Simulation summary

PBE predicts that RbFePBr [Cc] (remark: doubtful) has a bulk modulus of 17 GPa.

MACE-MPA-0+D3(BJ) (machine-learned potential) gives Cs2MgS2O6 [R-3m] (remark: without LO-TO splitting) a top optical phonon of 854 cm-1.

r2SCAN gives Al3Cu [C2/m, no. 12] (ε_[100] = +2.4%, uniaxial) a volume of 15 Å³/atom.

PBEsol gives CGe2Si2Zr [Imm2, no. 44] a volume of 18 Å³/atom.

GFN1-xTB (tight binding) gives 2H-CSi [P63mc, no. 186] (+1.5% biaxial strain parallel to (0001)) an energy relative to the unstrained cell of 7.572 meV/atom and a mean in-plane stress, positive in tension of 6.970 GPa.

PBE gives wurtzite InAs [P63mc] a lowest optical phonon at the zone centre (negative if imaginary) of 37.93 cm⁻¹.

PBE0@PBE gives BiO6Pb2Ta [Amm2, no. 38] a computed band gap of 3.4 eV.

PBEsol predicts that CdPbTe2 [R-3m, no. 166] (-1.5% biaxial strain parallel to (0001)) has a lattice constant a of 4.339 Å, a lattice constant c of 21.86 Å, a density of 8.036 g/cm³, a mean distance to the nearest neighbour of 3.052 Å, a shortest distance from Cd to its first shell of neighbours of 3.004 Å and a longest distance from Cd to its first shell of neighbours of 3.004 Å.

PBE+U predicts that Bi2O6RuSc [P4/mmm, no. 123] (at 8 GPa) has a net moment of 0.1 μB/atom.

PET-MAD-S 1.6 (machine-learned potential) gives LiNaNb2O4 [P-3m1, no. 164] a lowest optical phonon at the zone centre (negative if imaginary) of 71.57 cm⁻¹.

PBE predicts that Ta [Im-3m, no. 229] has a volume of 18 Å³/atom. In the lab, Ta (Im-3m) shows a volume of 18.01 Å³/atom (diffraction).

PBE+D3 predicts that wurtzite CdS (strained +6.75% in shear between [0001] and [1-100]) has a mean electron mass of 0.12 m_e. When unstrained CdS (P63mc) is measured, the electron mass is 0.21 m_e (average weighted mass).